InScN2 (P3m1) was studied in PBEsol, where its Hill-averaged shear modulus G_H equals 47.15 GPa, its polycrystalline Young's modulus (Hill) equals 127.1 GPa, its stiffness matrix element C11 equals 225.7 GPa, its stiffness matrix element C12 equals 124.9 GPa and its stiffness matrix element C13 equals 106.9 GPa. Within PET-OMat-S (machine-learned potential), K4BeSb2 (R-3m) is found to have a Hill-averaged shear modulus G_H of 4.45 GPa, a polycrystalline Young's modulus (Hill) of 11.98 GPa, a stiffness matrix element C11 of 23.19 GPa, a stiffness matrix element C12 of 8.60 GPa, a stiffness matrix element C13 of 5.47 GPa and a stiffness matrix element C33 of 32.19 GPa. Experimentally, Al1 B2 (P6/mmm) has a Young's modulus of 500 GPa (single crystal, platelets, tensile, in platelet plane). Within PET-OMAD-S (machine-learned potential), Al1 B2 (P6/mmm, no. 191) is found to have a Hill-averaged shear modulus G_H of 104.8 GPa, a polycrystalline Young's modulus (Hill) of 264.6 GPa, a stiffness matrix element C11 of 564.4 GPa, a stiffness matrix element C12 of 97.27 GPa, a stiffness matrix element C13 of -0.44 GPa and a stiffness matrix element C33 of 394.0 GPa. Within PET-OMAD-S (machine-learned potential), ordered CdS0.5Te0.5 (P3m1, no. 156) is found to have a Hill-averaged shear modulus G_H of 11.93 GPa, a polycrystalline Young's modulus (Hill) of 33.01 GPa, a stiffness matrix element C11 of 65.27 GPa, a stiffness matrix element C12 of 39.39 GPa, a stiffness matrix element C13 of 34.66 GPa and a stiffness matrix element C33 of 80.07 GPa. chalcopyrite CuGaS2 was studied in PBEsol, where its Hill-averaged shear modulus G_H equals 37.99 GPa, its polycrystalline Young's modulus (Hill) equals 99.56 GPa, its stiffness matrix element C11 equals 118.2 GPa, its stiffness matrix element C12 equals 71.31 GPa and its stiffness matrix element C13 equals 72.08 GPa. ordered Ga0.25Al0.75N (P-4m2, no. 115) was studied in PBEsol, where its Hill-averaged shear modulus G_H equals 115.4 GPa, its polycrystalline Young's modulus (Hill) equals 290.0 GPa, its stiffness matrix element C11 equals 393.1 GPa, its stiffness matrix element C12 equals 48.07 GPa and its stiffness matrix element C13 equals 156.5 GPa. When SnO2 (P42/mnm) is measured, the shear modulus is 101.67 GPa (rutile, 298 K, Hill average from single-crystal constants, ultrasonic pulse), the Young's modulus is 236 GPa (298 K), the C11 is 261.7 GPa (single crystal), the C12 is 177 GPa (single crystal, ultrasonic pulse superposition), the C13 is 155.5 GPa (cassiterite (rutile structure), 298 K) and the C33 is 449.6 GPa (single crystal). rutile SnO2 was studied in PBEsol, where its Hill-averaged shear modulus G_H equals 87.15 GPa, its polycrystalline Young's modulus (Hill) equals 226.8 GPa, its stiffness matrix element C11 equals 228.0 GPa, its stiffness matrix element C12 equals 161.5 GPa, its stiffness matrix element C13 equals 142.6 GPa and its stiffness matrix element C33 equals 402.1 GPa. Within PET-OMAD-S (machine-learned potential), ordered Sn0.5Si0.5O2 (I41/a, no. 88) is found to have a Hill-averaged shear modulus G_H of 70.37 GPa, a polycrystalline Young's modulus (Hill) of 188.8 GPa, a stiffness matrix element C11 of 394.6 GPa, a stiffness matrix element C12 of 182.6 GPa, a stiffness matrix element C13 of 136.9 GPa and a stiffness matrix element C33 of 207.5 GPa. Experimentally, ZnSe (F-43m) has a shear modulus of 29 GPa (polycrystal, 298 K), a Young's modulus of 71 GPa (polycrystal), a C11 of 89.5 GPa (cubic, single crystal, 300 K, ultrasonic), a C12 of 48.8 GPa (298 K) and a C44 of 44.1 GPa (cubic ZnS structure). cubic ZnSe was studied in PBEsol, where its Hill-averaged shear modulus G_H equals 28.72 GPa, its polycrystalline Young's modulus (Hill) equals 75.18 GPa, its stiffness matrix element C11 equals 89.28 GPa, its stiffness matrix element C12 equals 53.73 GPa and its stiffness matrix element C44 equals 39.61 GPa. Mg2PI (R-3m) was studied in PET-OMAD-S (machine-learned potential), where its Hill-averaged shear modulus G_H equals 25.23 GPa, its polycrystalline Young's modulus (Hill) equals 64.09 GPa, its stiffness matrix element C11 equals 103.7 GPa, its stiffness matrix element C12 equals 28.35 GPa, its stiffness matrix element C13 equals 21.43 GPa and its stiffness matrix element C33 equals 74.94 GPa. Within PET-OMAD-S (machine-learned potential), Ni1 Pd1 Sc2 (Fm-3m, no. 225) is found to have a Hill-averaged shear modulus G_H of 39.92 GPa, a polycrystalline Young's modulus (Hill) of 107.0 GPa, a largest normal-mode wavenumber at the simulation cell's Brillouin-zone center of 254.6 cm-1, an excess enthalpy over a mechanical mixture of Pm-3m ScNi and Pm-3m ScPd of 17.21 meV per atom, a polycrystalline Poisson's ratio ν (Hill average) of 0.341 and an aggregate compressional wave velocity V_P of 5.059 km s⁻¹. La1 Se1 (Fm-3m, no. 225) (same cell size and shape as LaS) was studied in PET-OMAD-S (machine-learned potential), where its Hill-averaged shear modulus G_H equals 25.41 GPa, its polycrystalline Young's modulus (Hill) equals 70.85 GPa, its stiffness matrix element C11 equals 270.6 GPa, its stiffness matrix element C12 equals 32.39 GPa, its stiffness matrix element C44 equals 1.40 GPa and its polycrystalline Poisson's ratio ν (Hill average) equals 0.394.